Calculations on rhombohedral AgBiTe₂ [R3̄m] with HSE06 yield an average volume per atom of 29.5 Å³ per atom. Experiment gives AgBiTe2 (P-3m1) a volume of 29.89 Å³/atom (diffraction).